Simulation summary

At the MGGAC level, K2NaPO4 (space group I-4) (on the lattice of K2NaSbO4) shows a calculated E_g of 4.5 eV.
At the HSE12 level, Zr₂AlC (zirconium aluminum carbide) (space group R3m) shows a calculated E_g of 0.0 eV.
At the r2SCANh level, ordered Hg₀.₂₅Zn₀.₅Cd₀.₂₅S₀.₂₅Se₀.₇₅ (space group Cm) shows a calculated E_g of 1.3 eV.
At the HSE06 level, Ca₆SnS₈ (calcium tin sulfide) (space group Fm3̄m) shows a calculated E_g of 2.2 eV.
At the HSE06 level, magnesium titanate (MgTiO₃) (space group Cmcm) shows a calculated E_g of 3.5 eV. In experiments on MgTiO3 (geikielite, R-3), the band gap is 3.7 eV.
At the HSE06 level, lead metasilicate (PbSiO₃) (space group Pm3̄m) shows a calculated E_g of 2.8 eV.
According to PBEsol, CsRb₂NbSe₃Te (space group Cm) has a calculated E_g of 1.8 eV.
At the revPBE0 level, fluorite-type barium bromide shows a calculated E_g of 6.5 eV.
At the HSE06 level, the Mg-Cu-Zn compound MgCuZn₂ (space group Cmmm) shows a calculated E_g of 0.0 eV.
At the HSE06+D3(BJ) level, CdGa₂GeO₆ (space group P3̄m1) (on the lattice of CdGa2SnO6) shows a calculated E_g of 0.0 eV.
At the B1WC level, KGaSe2 (space group I-42d) shows a calculated E_g of 2.8 eV.
According to HSE06, gallium tantalate (GaTaO₄) (space group C2/m) (on the lattice of InTaO4) has a calculated E_g of 5.0 eV. Experimentally, unstrained GaTaO4 (P2/c) has a band gap of 4.61 eV (powder, diffuse reflectance).
At the PBEsol level, NbMoB₂ (niobium molybdenum boride) (space group Amm2) shows a calculated E_g of 0.0 eV.
At the MGGAC level, Cs₂PtF₄Cl₂ (space group I4/mmm) (-2% uniaxial strain along [001]) shows a calculated E_g of 2.8 eV.
According to PBEsol, ordered SnS₀.₃₇₅Se₀.₅Te₀.₁₂₅ (space group R3m) (on the lattice of Ge8S3Se4Te) (remark: doubtful: it relaxed to a cell whose proportions differ from the given one's by over 8%) has a calculated E_g of 0.0 eV.
According to PBEsol, the Zr-Au-Cu compound ZrAuCu₄ (space group F4̄3m) (-0.8% biaxial strain in the (111) plane) has a calculated E_g of 0.0 eV.
According to optPBE-vdW, platinum manganese (MnPt) (space group Pmma) has a calculated E_g of 0.0 eV. In experiments on MnPt (P4/mmm), the band gap is 0 eV (metallic, no gap).
According to LDA (VWN), the Ti-Rh compound TiRh₂ (space group Cmmm) (+1% biaxial strain in the (001) plane) has a calculated E_g of 0.0 eV.
According to r2SCAN+rVV10, SrAu2GeS2Se2 (space group C2) has a calculated E_g of 1.1 eV.
According to HSE06+D3, 2H-tungsten diselenide (space group P6₃/mmc) has a calculated E_g of 1.5 eV. When it is measured, the band gap is 1.2 eV (layer-type).
At the HSE06 level, W₂GaC (tungsten gallium carbide) (space group R3m) (+2.4% biaxial strain in the (0001) plane) shows a calculated E_g of 0.0 eV.
At the HSE06 level, Hf₂Ti₂CN (space group Cmmm) shows a calculated E_g of 0.0 eV.
At the HSE06 level, GaAl₂PAs₂ (space group Immm) shows a calculated E_g of 0.0 eV.
According to LAK, Si₇C (space group Pmm2) (-1.6% uniaxial strain along [100]) (remark: doubtful: so small a gap may close between the k-points) has a calculated E_g of 0.1 eV.
At the HSE06 level, the La-Cd-Ga-Al compound LaCdGa₂Al (space group I4̄m2) shows a calculated E_g of 0.0 eV.
At the B1WC level, Sc₅AuS₈ (scandium gold sulfide) (space group F4̄3m) (on the lattice of Sc5AgS8) shows a calculated E_g of 1.9 eV.
According to HSE06, magnesium peroxide (MgO₂) (space group Pa3̄) (-0.5% biaxial strain in the (001) plane) has a calculated E_g of 6.4 eV. When MgO2 (Pa-3) is measured, the optical gap is 4.41 eV (nanostructure, UV-Vis absorption).
According to r2SCAN+rVV10, GeBi₂Te₄ (space group R3̄m) (at 1.5 GPa) has a calculated E_g of 0.6 eV. In the lab, GeBi2Te4 (R-3m) at ambient pressure shows a band gap of 0.23 eV.
According to HISS, TaV2Mo5 (space group I4/mmm) (on the lattice of TaNb2Mo5) has a calculated E_g of 0.0 eV.
At the rev-vdW-DF2 level, Zn2ZrTi (space group P4mm) shows a calculated E_g of 0.0 eV.
At the PBE0 level, InGaSb2 (space group P-4m2) shows a calculated E_g of 0.9 eV. As measured, Ga0.5In0.5Sb (alloy, F-43m) has a band gap of 0.34 eV.
At the DD-RSH-CAM level, Rb2CdGeS4 (space group I-4) (on the lattice of K2CdGeS4) shows a calculated E_g of 4.4 eV.